Simulation summary

formula  symmetry  system  functional  remark  result  measured
cobalt nickel ruthenium phosphide (Co3Ni2RuP3)  #38  (131)-oriented surface  RPBE  relaxed again to a volume 9% larger than its try's  energy of nitrogen adsorption with the revised Perdew–Burke–Ernzerhof (RPBE) functional -0.36 eV; energy of oxygen adsorption with the revised Perdew–Burke–Ernzerhof (RPBE) functional -0.07 eV; ΔE_N* − ΔE_O* (RPBE) -0.29 eV  -
RbNbO(SO4)2  #62  point defect P_S  the study of a defect (r²SCAN, along one configuration coordinate)  -  defect Huang-Rhys factor S 17.0  -
GaAs doped to 10^17 cm⁻³ with beryllium, grown at 720 °C in 10^−1 bar of hydrogen with the anion chemical potential a fraction 0.4 of the way from the anion-poor to the anion-rich limit, and subsequently annealed at 550 °C  -  -  VASP (PBEsol with hybrid band edges)  -  base-10 logarithm of the hole concentration per cm³ 16.98; log10 of the compensating charge concentration in cm⁻³ 12.69; supersaturation (μ − μ_sat) -1.06 eV  -
mercury thioindate (HgIn2S4)  #11  -  r²SCAN+rVV10  -  cell volume per atom 24.6 A^3/atom  HgIn2S4 (Fd-3m): volume 22.57 Å³/atom (diffraction)
oxygen-bridged dimer NC–Si(O)–O–Si–F on a surface strained by +1.5%  -  -  VASP (PBE, half hole)  -  N 1s BE shift -1.01 eV; Si 2p core-level shift of the right atom 1.78 eV  -
strontium pentafluoroaluminate (SrAlF5)  #15  -  GGA-PBE  -  E_f -3.70 eV atom⁻¹  -
dimer reconstruction with H3CO–Si–CH2–Si(O)–OH units  -  -  VASP (PBE, initial state)  -  O 1s BE shift 0.25 eV; Si 2p core-level shift of the left atom 0.65 eV; Si 2p core-level shift of the right atom 0.37 eV  -
GaAs–GaP alloy (50% GaP) doped with Mg to 10^18.9 cm⁻³, grown at 1000 °C, anion share 0.8 and a hydrogen partial pressure of 10^−2 bar, with a post-growth anneal at 500 °C  -  -  VASP (PBEsol)  -  base-10 logarithm of the hole concentration per cm³ 18.90; log₁₀(solubility/cm⁻³) 19.71; supersaturation (μ − μ_sat) -0.294 eV  -
sodium indate (NaInO2)  #166  -  r²SCAN  -  energy gain upon hole self-trapping 0.39 eV; position of the hole polaron level relative to the valence band edge 1.26 eV  -
platinum beryllium boride (Pt2BeB2)  #139  -  GGA-PBE  -  E_f -0.18 eV atom⁻¹  -
AlSb/AlGa3Sb4 (cation first, ε = +0% in AlGa3Sb4)  -  -  Ours   (LDA)  positive if it keeps its carrier in the second material  VB offset 0.271 eV; ΔEc 0.709 eV  -
RaYbSbH  P4/nmm  -  HSE  -  calculated smallest direct gap 0.90 eV  -
lead protactinium fluoride (PbPaF7)  #11  element: F, temperature: 800, vacancies: 0  PET-MAD, by classical dynamics  -  log₁₀ of the fluorine tracer diffusion coefficient D* (or its upper limit) in the pristine crystal at 800 K, from MD with a universal interatomic potential -5.10 cm²/s; decimal logarithm of the perfect-crystal fluorine-ion conductivity at 800 K (universal-potential molecular dynamics, estimate or upper limit) -0.12 S/cm  -
CaTbAl6H  Amm2  no spin  r²SCAN  -  E_f -0.29 eV atom⁻¹  -
α-zinc aluminum sulfide  -  point defect H_i  r²SCAN, against HSE06's band edges  -  depth of the defect's deepest level from the nearer band edge 1.13 eV; donor level below the CBM 1.13 eV; acceptor level of interstitial hydrogen above the valence-band maximum 2.30 eV  -
barium copper antimonide (BaCuSb)  #194  (10-10)-oriented surface  r²SCAN+rVV10  -  specific surface energy 0.77 J/m²  -
titanium copper antimonide (Ti2CuSb3)  #115  -  r²SCAN  -  E_f -0.33 eV atom⁻¹  -
sudovikovite (platinum(IV) selenide)  -  -  r²SCAN+rVV10  -  E_f -0.44 eV atom⁻¹  -
intermetallic ThAl4  #74  -  r²SCAN  -  cell volume per atom 20.3 A^3/atom  -
hcp scandium (10-11)  #194  -  GGA-PBE  -  WF 3.35 eV  Sc (hcp, P63/mmc): work function 3.5 eV
potassium ruthenium rhodium phosphide (K2Ru3Rh3P5)  #119  -  r²SCAN+rVV10  -  cell volume per atom 18.2 A^3/atom  -
intermetallic Sc2Pt2In (201)  #127  -  RPBE  -  energy of carbon adsorption with the revised Perdew–Burke–Ernzerhof (RPBE) functional 2.72 eV  -
ThOBr2  #160  -  r²SCAN+rVV10  -  cell volume per atom 25.1 A^3/atom  -
10^20.7 cm⁻³ Nb-doped WS2 from growth at 1100 °C and anion share 0.8  -  -  Ours   (r²SCAN)  -  base-10 logarithm of the hole concentration per cm³ 20.70; acceptor level EA 0.110 eV; log₁₀(solubility/cm⁻³) 20.87; supersaturation (μ − μ_sat) -0.133 eV  -